{"formula": "perovskite calcium metastannate", "xc": "PBE", "volume per atom [Å^3/atom]": 12.8, "measured": "volume = 12.42 Å³/atom (diffraction)"}